First-principles data

1. LaTaO4 in I41/amd: GGA-PBEsol (remark: doubtful) hole eff. mass (directional harmonic avg.) 1.562 m₀
2. Nb2V3Mo in R-3m, -2% biaxial strain in the (0001) plane: HSE (remark: doubtful: the average over energy may be far from the value at the Fermi level itself, and can even change the other way) electronic density of states near the Fermi level (within about 0.2 eV) 0.372 states/eV per atom
3. C6H12Se2 in P-1: PET-OMAD-S+D3(BJ) (machine-learned potential) V/N 9.7 A^3/atom
4. Co7Pt in P-6m2: r²SCAN formation enthalpy -0.04 eV atom⁻¹
5. ReNi7 in Fm-3m: SevenNet-0 (machine-learned potential) shear modulus (VRH average) 68.91 GPa, Hill Young's modulus EH 187.9 GPa, C11 281.2 GPa, C12 203.1 GPa, C44 100.7 GPa, νH 0.363
6. KSmS2 in R-3m: HSE magnetic moment per atom 1.25 μB/atom
7. RbSc2TlSe4 in P-6m2: PET-OMAD-S (machine-learned potential) formation enthalpy -1.43 eV atom⁻¹
8. Sn2TiO4 in P42/mbc, uniaxial strain ∥ [110]: +3%, transverse dimensions constant: HSE computed band gap 2.06 eV [lab value: unstrained Sn2TiO4 (P42/mbc): band gap 1.5 eV (powder, surface photovoltage spectroscopy)]
9. NbMo2Se4Te2 in P-6m2: r2SCAN+D3(BJ) formation enthalpy -0.61 eV atom⁻¹
10. normal spinel Mg2SnO4 in Fd-3m: GGA-PBEsol V/N 11.3 A^3/atom
11. Au3Cu in Pm-3m: vdW-DF3-opt1 (remark: doubtful) electronic density of states near the Fermi level (within about 0.2 eV) 0.332 states/eV per atom
12. Ca2LaYMg4Si4 in C2/m: GGA-PBEsol minimum optical phonon frequency ω_min at the Γ point (imaginary modes negative) 37.22 cm-1
13. LaMoSbO6 in P312: CHGNet 0.3.0 (machine-learned potential) V/N 14.6 A^3/atom
14. CuPN2 in I-42d, uniaxial strain ε = -0.8% along [001]: HSE strong-absorption onset (α = 10 μm⁻¹) 4.833 eV, spectral reflectance at 589 nm 14.68 %, refractive index at 589 nm 2.242, 589 nm extinction coefficient 0.000, refractive index at 193 nm 2.581, 193 nm extinction coefficient 0.759
15. Ba3As2Sb in P-62m, -2.4% isotropic strain within the (10-10) plane: GW (G0W0@r2SCAN) computed band gap 1.06 eV
16. Mn2Fe2Ni3 in R3m: MEAM (force field) K0 166 GPa